formula  symmetry  theory  atomic volume [Å^3/atom]  measured
tetragonal RbSr2Nb3O10  P4/mmm  HSE06  15  volume = 14.48 Å³/atom (diffraction)
tetragonal CaPtGe  I41md  r2SCAN  22  CaPtGe (Pnma): volume = 19.59 Å³/atom (diffraction)
tetragonal Na4Tl15Te20  I4  r2SCAN  34  -
orthorhombic HfZr2Sb3  Cmcm  r2SCAN  23  -
tetragonal Ra4PtSe3  P4/mmm  r²SCAN+rVV10  38  -
2H-CdI2  -  r²SCAN+D4  37  CdI2 (P3m1): volume = 35.47 Å³/atom (diffraction)
rhombohedral Bi2GeSe4  R3m  r²SCAN+rVV10  27  -
orthorhombic Cs2ZnTe2  Ibam  r²SCAN+rVV10  42  -
orthorhombic Zr2Se  Pnnm  r2SCAN  20  volume = 19.91 Å³/atom (diffraction)
hexagonal YPt3H3  P63/mmc  r2SCAN  12  -
orthorhombic Y2MgZnSn2  Immm  r2SCAN  24  -
monoclinic SbSI  C2/m  r²SCAN+rVV10  30  SbSI (Pnma): volume = 29.49 Å³/atom (diffraction)
Pb2BiOF5  Imm2  PBEsol  17  -
tetragonal Pd2CuH2  I4/mmm  r2SCAN  9  -
tetragonal BiPa2O2  I4/mmm  r2SCAN  20  -
trigonal Mg2PbP2  P-3m1  r²SCAN+rVV10  23  -
BaGaH  R-3m  r2SCAN  25  -
hexagonal ZrSnS2  P63/mmc  r2SCAN  24  -
GeOsS  Pmn21  PBEsol  16  -
trigonal LiAlMo2O8  P-3m1  r2SCAN  13  LiAlMo2O8 (P-1): volume = 12.83 Å³/atom (diffraction)
tetragonal K4Ag2O  I4/mmm  r²SCAN+rVV10  33  -
monoclinic BeAs  P21/m  r2SCAN  16  -
rhombohedral AlSbO3  R3m  r²SCAN+rVV10  11  -
monoclinic Rb2Lu2HfO6  C2/m  r²SCAN+rVV10  17  -
rhombohedral Mg3WO6  R3  r2SCAN  10  -
monoclinic LiCdBSe3  Cc  r2SCAN  23  -
trigonal BaAlGeH  P3m1  HSE06  21  volume = 21.32 Å³/atom (300 K, diffraction)
trigonal RbZn2As2H  P3m1  r2SCAN  22  -
W4CrSiB2  I4/mcm  r2SCAN  12  -
cubic SrMg2Cd  Fm-3m  PBEsol  25  -
tetragonal RbZr4S8  I4/m  r²SCAN+rVV10  24  -
L21 Pd2TiAl  -  r2SCAN  15  -